## Co₂NiIn (space group I4/mmm, tetragonal)
PBEsol results
cell volume per atom: 12.5 Å³/atom

## trigonal Se (space group P3₂21, trigonal)
LDA results
calculated minimum direct energy gap: 0.411 eV
expt.: smallest direct gap = 1.95 eV (at an unstated temperature)

## PtTe₂ (space group P3̄m1, trigonal)
LDA results
electronic DOS in a window of about ±0.2 eV centered on the Fermi energy: 0.424 states/eV per atom
average Fermi velocity: 6.074 10⁵ m/s
isotropically averaged Drude plasma energy: 5.079 eV
unscreened plasma energy in the basal plane: 5.293 eV
ħω_p,c: 4.623 eV
product of resistivity and electron mean free path, averaged over directions: 14.88 10⁻¹⁶ Ω m²
expt.: plasma energy = 3.43 eV (in the basal plane, at 10 K, from infrared reflectivity, on a single crystal), plasma energy = 3.43 eV (in the basal plane, 10 K, Drude-Lorentz fit to infrared conductivity)

## ZnSn₃O₄ (space group P4mm, tetragonal)
optB88-vdW results
m_h* (harmonic average over directions): 0.940 m0

## ZnNb₂Se₆ (space group P4₂/mnm, tetragonal)
SevenNet-0 (machine-learned potential) results
formation energy: -0.51 eV per atom

## Fe2Co3Pt3 (space group Pmmm)
PBE results
electronic DOS in a window of about ±0.2 eV centered on the Fermi energy: 0.896 states/eV per atom
spin polarisation of the electronic states near the Fermi level: -55.61 %
highest spin magnetic moment among all atomic sites: 3.015 μ_B

## rhombohedral perovskite BiAlO₃, -2.25% equibiaxial strain in (0001)
r²SCAN results
cell parameter a: 5.248 angstrom
unit-cell edge length c: 13.44 angstrom
density ρ: 8.822 g cm⁻³
average nearest-neighbor distance: 1.946 angstrom
strain perpendicular to the (0001) plane: 0.878 %
expt.: unstrained BiAlO3 (perovskite, R3c): density = 8.201 g/cm³ (from unit-cell volume); unstrained BiAlO3 (trigonal, R3c): a = 5.375, c = 13.393 Å

## K2NiF4-type Ca₂SiO₄, +2% biaxial strain parallel to (110), zero out-of-plane strain
vdW-DF-cx results
remark: doubtful
m_h* (harmonic average over directions): 1.112 m0